{"formula": "monoclinic ScInAlBP4", "sg": "Cm", "xc": "r2SCAN", "G_H [GPa]": 42.83, "VRH Young's modulus [GPa]": 107.3, "maximum zone-centre phonon frequency ω_max of the modelled cell [cm⁻¹]": 644.4, "ν (Hill average)": 0.253, "polycrystalline longitudinal sound velocity [km s⁻¹]": 6.050, "transverse sound velocity v_t of the polycrystalline aggregate [km s⁻¹]": 3.478}
{"formula": "rhombohedral NaYS2", "sg": "R-3m", "case": "neutral Y-site vacancy (V_Y), pure-element reservoirs, 28-atom supercell", "xc": "PBEsol", "defect formation energy [eV]": 9.97}
{"formula": "CuPt-ordered In2AsSb", "case": "Si dopant on a Sb site (Si_Sb), 1/7 substitution", "xc": "PBEsol", "a [Å]": 4.414, "c-axis lattice parameter [Å]": 21.87, "doped-site bond distance d_avg, averaged over the 4 nearest neighbours [Å]": 2.566, "atomic volume change ΔΩ/Ω_0 [%]": -1.978}
{"formula": "CaPb3I8", "sg": "P-3m1", "xc": "PBE+D3(BJ)", "static ε_r": 12.8}
{"formula": "cubic BaTiO3", "xc": "PBE", "average ε_∞": 6.779, "mean long-wavelength refractive index": 2.604, "Δn (n_e − n_o)": 0.000, "experiment": "refractive index 2.42 (cubic, paraelectric phase at the Curie point); BaTiO3 (P4mm): electronic permittivity 5.8 (square of refractive index); BaTiO3 (tetragonal, P4mm): size of the birefringence 0.073 (single crystal, 293 K, average of four crystals, optically negative)"}
{"formula": "tetragonal NaBi", "sg": "P4/mmm", "xc": "LDA+SOC", "remark": "doubtful: it includes the strain energy of another functional's geometry", "ΔH_f [eV atom⁻¹]": -0.32, "experiment": "formation enthalpy -15.6 kcal/mol (298 K)"}
{"formula": "orthorhombic CaZrSi2", "sg": "Amm2", "xc": "MACE-MPA-0 (machine-learned potential)", "bulk modulus [GPa]": 81}
{"formula": "Mn2VPO7", "sg": "Cm", "xc": "HSE03", "net spin moment [μB per atom]": 0.91}
{"formula": "Sc3Al2N5", "sg": "Immm", "xc": "PET-MAD-S 1.6 (machine-learned potential)", "ΔH_f [eV atom⁻¹]": -1.86}
{"formula": "rhombohedral Zr3NbC4", "sg": "R-3m", "case": "Sn dopant on a Nb site (Sn_Nb), 1/4 substitution", "xc": "PET-MAD-S 1.6 (machine-learned potential)", "substitutional energy [eV]": 4.37}
{"formula": "fcc Ca", "sg": "Fm-3m", "xc": "MACE-MPA-0 (machine-learned potential)", "G_H [GPa]": 6.52, "VRH Young's modulus [GPa]": 17.26, "c11 [GPa]": 17.83, "c12 [GPa]": 15.45, "c44 [GPa]": 16.47, "ν (Hill average)": 0.323, "experiment": "shear modulus 8 GPa, Young's modulus 21 GPa (fcc), C11 28 GPa, C12 16 GPa (single crystal), C44 16 GPa, Poisson's ratio 0.31 (polycrystal, 295 K)"}
{"formula": "rhombohedral ScInN2", "sg": "R-3m", "case": "Pb dopant on an In site (Pb_In), -2% (0001) biaxial strain ({111} of the parent cubic lattice), 1 out of 7 replaced", "xc": "r2SCAN+rVV10", "cell spin magnetic moment [Bohr magnetons]": 0.968, "maximum spin magnetic moment on a single atom [Bohr magnetons]": 0.199}